DFT results

[r2SCAN] HfPt7 in Fm-3m: energy of formation = -0.54 eV per atom
[HSE06] tetragonal RbGaPo2 in I4/mcm, no. 140: calculated band gap = 1.13 eV
[r²SCAN, harmonic] LiLa3SnTe3 in P21/m, element: Li: root-mean-square displacement of Li along one axis at 298 K by r2SCAN = 0.280 Å
[r2SCAN] orthorhombic Dy2Ru2Sn in Immm, no. 71: bulk modulus = 114 GPa
[the study of doping limits (r²SCAN, against HSE06's band edges)] orthorhombic CdP2: n-type doping limit below the conduction-band bottom = -0.05 eV, p-type doping limit above the valence-band top = -0.34 eV, lower doping limit = -0.34 eV
[r²SCAN+rVV10] KNbTe2 in P63/mmc, elements: metals: energy of the cheapest swap of two unlike atoms = 4.54 eV
[r2SCAN] orthorhombic KNd2CuS4 in Cmcm, no. 63: density = 4.36 g/cm³, energy above competing phases = -12 meV/atom
[r2SCAN] Ba2PdO3 in Immm: net moment = 0.00 μB per atom
[r2SCAN] monoclinic Ni4GeAs in P2_1/m, no. 11, (2 1 0) facet, slab: large: adsorption energy of H by r2SCAN = -0.68 eV, adsorption energy of Cl by r2SCAN = -1.00 eV, adsorption energy of H less that of Cl by r2SCAN = 0.32 eV
[r2SCAN] trigonal Ti4ON in P-3m1, no. 164: density = 5.02 g/cm³, energy above competing phases = 16 meV/atom, cohesive energy = 6.10 eV/atom, states at Fermi level = 0.47 per eV per atom
[HSE06+D3] orthorhombic Zn3Ga8O3N8HF in Pmn2_1, no. 31: energy of formation = -0.96 eV per atom
[RPBE] rhombohedral CuAl31As31I in R3m, no. 160, compare: mixture: volume in RPBE = 24.23 Å³ per atom, formation energy in RPBE = -0.430 eV per atom
[r²SCAN+U] cubic Ba2CdCrO6 in Fm-3m, no. 225: calculated least direct gap = 1.02 eV
[r²SCAN+rVV10] Pr2Os3 in Immm (remark: 4f moments left out): net moment = 0.00 μB per atom
[r2SCAN] hexagonal BaCuP in P6_3/mmc, no. 194: volume = 23.3 Å³ per atom
[PBEsol] trigonal Bi2Se in P-3m1, no. 164: shear modulus = 20 GPa, Young's modulus = 50 GPa
[HSE06] rhombohedral Ca6Cd2As2S5 in R-3m, no. 166: calculated least direct gap = 1.46 eV
[r2SCAN] triclinic TiB4O2N4 in P-1, no. 2: calculated band gap = 0.74 eV
[r2SCAN] hexagonal MnAl2Si in P6_3/mmc, no. 194, (11-20) facet: work function = 4.44 eV
[HSE06] orthorhombic Sr2HfSe4 in Pbca, no. 61: calculated least direct gap = 1.90 eV, calculated band gap with spin-orbit coupling = 1.77 eV
[HSE06] monoclinic Sn2Nb2O7 in C2/m, no. 12: volume = 14.5 Å³ per atom
[r2SCAN] Ni2Pt3 in P-1, (100) surface: adsorption energy of H by r2SCAN = -0.52 eV, adsorption energy of S by r2SCAN = -1.67 eV, adsorption energy of H less that of S by r2SCAN = 1.14 eV
[r2SCAN] GeS in Pmc21: volume = 23.0 Å³ per atom [experiment: GeS (Pnma): volume = 20.48 Å³/atom (diffraction)]
[r²SCAN+rVV10] triclinic V2P4S13 in P-1, no. 2: shear modulus = 10 GPa, Young's modulus = 25 GPa